Crystal  Space group  System  Method  Remark  Result  experiment
ZrSnO4  Cmmm  -3% biaxial strain in the (010) plane  MACE-MPA-0 (machine-learned potential)  without LO-TO splitting  top optical phonon 777 cm-1  -
cubic indium nitride  -  under biaxial strain of -1.6% in the (001) plane  GFN1-xTB (tight binding)  -  volume 17.2 Å³/atom  unstrained InN (P63mc): volume = 15.39 Å³/atom (diffraction)
ordered Hg0.25Mg0.75S  P3m1, no. 156  -  SevenNet-0 (machine-learned potential)  without LO-TO splitting  top optical phonon 341 cm-1  -
ordered Sc0.5In0.5N  P3m1, no. 156  under biaxial strain of -1% in the (0001) plane  DFT-PBEsol  without LO-TO splitting  top optical phonon 570 cm-1  -